{"formula": "CsCl", "sg": "Pm-3m, no. 221", "case": "-4.5% biaxial strain parallel to (110), zero out-of-plane strain", "xc": "GW (G₀W₀@LDA)", "theoretical band gap Eg [eV]": 7.38, "experiment": "unstrained CsCl (Pm-3m): band gap 8.1 eV"}
{"formula": "Cd4Zn2SSe5", "sg": "P3m1", "xc": "r2SCAN", "theoretical Eg (direct) [eV]": 1.158}
{"formula": "TaNbMo2", "sg": "P2/m", "case": "+3.6% uniaxial strain along [100], other dimensions held", "xc": "LDA (VWN)", "average DOS within approximately ±0.2 eV of the Fermi level [states/eV per atom]": 0.676, "avg. Fermi velocity vF [10⁵ m/s]": 5.993}
{"formula": "Mg3MnV8O16", "sg": "Cm, no. 8", "xc": "PBE+U", "max. atomic spin moment ms [μB]": 4.560}
{"formula": "NaFeO2", "sg": "P41212, no. 92", "case": "initialized in the P41212 phase", "xc": "optB86b-vdW", "remark": "not the ground state", "max. atomic spin moment ms [μB]": 3.927, "experiment": "NaFeO2 (β, Pna21): ordered moment 4.2 μB (for Fe, 290 K)"}
{"formula": "HgCdSb", "sg": "F-43m, no. 216", "case": "in the AgCdSb lattice", "xc": "PBEsol", "remark": "without LO-TO splitting", "highest Γ-point phonon frequency [cm^-1]": 129}
{"formula": "Cd3Ga2SnO8", "sg": "Cm", "case": "+2.4% biaxial strain in the (001) plane, other dimensions held", "xc": "r²SCAN+rVV10", "electron effective mass [m0]": 0.18}
{"formula": "Cd", "sg": "Fm-3m, no. 225", "xc": "PBEsol", "volume per atom [Å^3/atom]": 20.9, "experiment": "Cd (P63/mmc): volume 21.59 Å³/atom (diffraction)"}
{"formula": "PdPtSi", "sg": "P-62m", "xc": "PBEsol", "average DOS within approximately ±0.2 eV of the Fermi level [states/eV per atom]": 0.173}
{"formula": "zinc blende VN", "xc": "MS2", "average DOS within approximately ±0.2 eV of the Fermi level [states/eV per atom]": 1.065, "avg. Fermi velocity vF [10⁵ m/s]": 2.447, "energy difference ΔE vs. the rock salt (B1) structure [meV/atom]": 231.7}
{"formula": "zinc blende MgSe", "xc": "RPBE", "volume per atom [Å^3/atom]": 28.2}
{"formula": "ordered Si0.5Ge2.5N4", "sg": "Pm, no. 6", "case": "biaxially strained by +2% in the (001) plane", "xc": "PET-OMAD-S (machine-learned potential)", "E_strain [meV/atom]": 10.31, "⟨σ∥⟩ (tension positive) [GPa]": 6.704}
{"formula": "ordered AlAs0.5Sb0.5", "sg": "P-4m2, no. 115", "xc": "PBE", "lowest zone-center optical phonon frequency (negative if imaginary) [cm^-1]": 80.83}
{"formula": "YAlO3", "sg": "R3, no. 146", "xc": "PBE", "remark": "doubtful", "orientationally averaged effective hole mass (harmonic average) [m0]": 1.226}
{"formula": "Al3B3N5P", "sg": "Amm2, no. 38", "xc": "LDA", "orientationally averaged effective hole mass (harmonic average) [m0]": 1.251}
{"formula": "In2PI", "sg": "P-6m2", "case": "at 1 GPa", "xc": "rev-vdW-DF2", "volume per atom [Å^3/atom]": 35.6}
{"formula": "Ca4ZnO5", "sg": "I4/mmm", "xc": "PBEsol", "theoretical Eg (direct) [eV]": 2.598}
{"formula": "Sc3BSn", "sg": "Pm-3m, no. 221", "case": "uniaxial [111] strain of -1%", "xc": "PBE", "lowest zone-center optical phonon frequency (negative if imaginary) [cm^-1]": 123.2}
{"formula": "CoNi2Al6", "sg": "P-3m1", "xc": "SevenNet-0 (machine-learned potential)", "lowest zone-center optical phonon frequency (negative if imaginary) [cm^-1]": 101.8}
{"formula": "Pb2Hg2SSe3", "sg": "Pm, no. 6", "xc": "B3PW91", "theoretical band gap Eg [eV]": 1.31}
{"formula": "GaAlNAs", "sg": "P3m1, no. 156", "xc": "PBEsol", "volume per atom [Å^3/atom]": 16.1}
{"formula": "H2TiTeO6", "sg": "R-3, no. 148", "xc": "PBE", "volume per atom [Å^3/atom]": 8.7}
{"formula": "ordered Sn0.5Si0.5O2", "sg": "C2, no. 5", "xc": "PW91", "theoretical band gap Eg [eV]": 2.46}
{"formula": "CdZnSc4O8", "sg": "F-43m, no. 216", "xc": "MACE-MPA-0 (machine-learned potential)", "longitudinal sound velocity vl (polycrystalline) [km/s]": 7.005, "speed of sound (shear waves, polycrystal) [km/s]": 3.588, "Debye characteristic temperature from elastic data [K]": 511.9}